Volume, by material and method

C4H10Cl4S2Te (P21): calculated: r2SCAN+rVV10 14.27 Å³/atom | expt.: 14.54 Å³/atom (120 K, diffraction)
CeRhAs (Pnma): calculated: hybrid DFT (HSE06) 21.32 Å³/atom; PBE0 21.31 Å³/atom; DFT (PBEsol) 19.22 Å³/atom | expt.: 19.92 Å³/atom (diffraction)
UP2S7 (Fddd): calculated: r2SCAN+rVV10 25.71 Å³/atom | expt.: 25.51 Å³/atom (296 K, diffraction)
Ba5B4O10F2 (C2/c): calculated: DFT (r2SCAN) 15.05 Å³/atom | expt.: 15.02 Å³/atom (diffraction)
C14H10N2O4PtS4 (P-1): calculated: r2SCAN+rVV10 11.24 Å³/atom | expt.: 11.67 Å³/atom (173 K, diffraction)
Y2(SO4)3 (Pbcn): calculated: DFT (r2SCAN) 16.28 Å³/atom | expt.: 15.91 Å³/atom (diffraction)
Fe3(SO4)4·14H2O (P-1): calculated: r2SCAN+rVV10 8.93 Å³/atom; r2SCAN+U+rVV10 9 Å³/atom | expt.: 9.45 Å³/atom (diffraction)
L21 DyAu2In: calculated: DFT (PBEsol) 20.51 Å³/atom; DFT (r2SCAN) 20.82 Å³/atom; DFT (PBE) 21.42 Å³/atom | expt.: 20.40 Å³/atom (diffraction)